Calculated properties

Compound	Symmetry	System	Method	Remark	Result	measured
Bi2NiMnO6	P21/c	-	r²SCAN	with spin-orbit coupling	energy above competing phases 41 meV/atom	-
Sc5Sb4Te(001) surface	I4/m	-	r²SCAN	on (001), next to Sb and Sc	barrier to splitting gaseous H2 in r2SCAN 1.358 eV; barrier to splitting adsorbed H2 in r2SCAN 1.55 eV; transition-state energy for splitting H2 in r2SCAN 1.36 eV; energy of H2's fragments side by side in r2SCAN 1.32 eV	-
columbite-type nickel metavanadate	-	-	r2SCAN+U+rVV10	-	bulk modulus 177 GPa	-
BaSn3O4(10-12) surface	P-62c	-	r²SCAN	-	surface energy 0.62 J/m2	-
Cu3Ga3Te4Se2	C2	Pd incorporated on the Cu sublattice	the study of a defect in HSE06 (with r2SCAN+rVV10's lattice and size correction)	-	defect's acceptor level by HSE06, above the valence-band top 0.57 eV; defect's deepest level by HSE06, from the nearer band edge 0.57 eV	-
ordered ZnTe0.5S0.5(103) surface	I-42d	-	r2SCAN+rVV10	-	surface energy 0.65 J/m2	-
AgHgBr3	C2/m	-	r2SCAN+D4	-	bulk modulus 16 GPa	-
Ca8Mg8(AsO4)7(PO4)F8	C2	-	r2SCANh	-	formation energy -2.81 eV/atom	-
Co2PdTa4Se12(40-3) surface	C2/m	no spin	r2SCAN+rVV10	-	surface energy 0.27 J/m2	-
Ta2B	I4/m	-	r²SCAN	-	formation energy -0.59 eV/atom	-
Hg2CdTeSe2	Cmc2_1	vacant Te site	a hydrogen-like model (on r2SCAN+rVV10's band mass)	a hydrogen-like estimate	defect's donor level by HSE06, below the conduction-band bottom 0.00 eV; defect's deepest level by HSE06, from the nearer band edge 0.01 eV	-
cubic perovskite barium stannate	-	-	HSE	-	calculated least direct gap 3.06 eV	smallest direct gap = 3.5 eV (cubic perovskite, approximate)
Ag2H3C6O4SCl	P2_1/c	-	r2SCAN+rVV10	-	volume 12.0 Å³/atom	volume = 12.55 Å³/atom (295 K, diffraction)
BaCu2SnSe4 (copper barium tin selenide)	Ama2	-	HSE	-	calculated least direct gap 1.56 eV; calculated band gap with spin-orbit coupling 1.49 eV	band gap = 1.72 eV (orthorhombic), band gap = 1.72 eV (powder)
AgCuInGaTe4(102) surface	I-4	-	r2SCAN+rVV10	-	surface energy 0.43 J/m2	-
Hg4TeS3	Pmn21	neutral S vacancy, S-rich	r²SCAN	-	formation energy 1.07 eV	-